Compound & Space group & System & Functional & Remark & Result & expt. \\
\hline
InSc4N5 & I4/m & - & PET-OMat-S (machine-learned potential) & - & V/N 11.8 Å^3/atom & - \\
Cu2ZnSiS4 & Pmn21 & +1.5% uniaxial strain along [001] & HSE06 & - & V/N 18.4 Å^3/atom & unstrained Cu2ZnSiS4 (Pmn21): volume = 18.26 Å³/atom (296 K, diffraction) \\
orthorhombic Hf$_3$PbO & Cmcm, No. 63 & - & PBEsol & - & mass per unit volume 14.18 g/cc; mean NN distance 2.392 angstrom; unit-cell parameter a 3.261 angstrom; b-axis lattice constant 11.66 angstrom; unit-cell edge length c 9.349 angstrom; average distance from the Hf site to its 2 nearest neighbors 2.261 angstrom & - \\
monoclinic V$_{10}$Ru & C2/m, No. 12 & under biaxial strain of -2% in the (001) plane & PET-OMat-S (machine-learned potential) & - & E(ε) − E(0) 4.551 meV/atom; mean in-plane normal stress in the tension-positive convention -2.941 GPa & - \\
orthorhombic Mo$_2$TiVSe$_8$ & Pmm2, No. 25 & - & HSE06+D3(BJ) & - & V/N 19.1 Å^3/atom & - \\
Ga5AlN3As3 & P3m1 & - & HSE06 & doubtful: it includes the strain energy of another functional's geometry & formation energy -0.27 eV/atom & - \\
karelianite (vanadium(III) oxide) & - & +1% biaxial strain parallel to (11-20), zero out-of-plane strain & PBEsol & - & N(E) within ~0.2 eV of E$_F$ 0.302 states/eV per atom; spin polarization near E$_F$ 22.35 %; largest on-site spin moment 1.026 Bohr magnetons & unstrained V2O3 (R-3c): ordered moment = 1.2 μB (for V) \\
Ca3SnF2 & Cmcm & at 1 GPa & N12-SX & - & calculated direct gap E$_g$,dir 1.378 eV & - \\
orthorhombic Cu$_3$Ag$_2$Sn & Amm2, No. 38 & - & BEEF-vdW & doubtful: it includes the strain energy of another functional's geometry & formation energy 0.09 eV/atom & - \\
triclinic C$_{14}$H$_{22}$CuN$_4$ & P-1, No. 2 & under an applied pressure of 0.5 GPa & PBEsol+SOC & - & largest on-site spin moment 0.518 Bohr magnetons; largest single-atom μ$_{orb}$ (magnitude) 0.023 Bohr magnetons & - \\
monoclinic LiP$_2$VS$_6$ & P2/c, No. 13 & - & r²SCAN+D3(BJ) & not the ground state & calculated VBM–CBM gap 0.00 eV & - \\
orthorhombic Pd$_2$Pt$_2$Ni$_3$ & Cmmm, No. 65 & - & r2SCAN & - & N(E) within ~0.2 eV of E$_F$ 1.002 states/eV per atom; spin polarization near E$_F$ -42.37 %; largest on-site spin moment 0.915 Bohr magnetons & - \\
trigonal indium selenoiodide & P3m1, No. 156 & - & TASK & - & average electron effective mass 0.56 m_0 & - \\
orthorhombic CsRbNiCl$_5$ & Imm2, No. 44 & - & WC & - & largest on-site spin moment 0.681 Bohr magnetons & - \\
hexagonal tantalum mononitride & P-62m, No. 189 & [1-100]–[11-20] shear strain: +2.4% & HSE06 & - & N(E) within ~0.2 eV of E$_F$ 0.065 states/eV per atom & - \\
orthorhombic C$_{16}$H$_8$Se$_3$ & P2$_1$2$_1$2$_1$, No. 19 & - & PBE0-1/3 & - & calculated direct gap E$_g$,dir 4.739 eV & - \\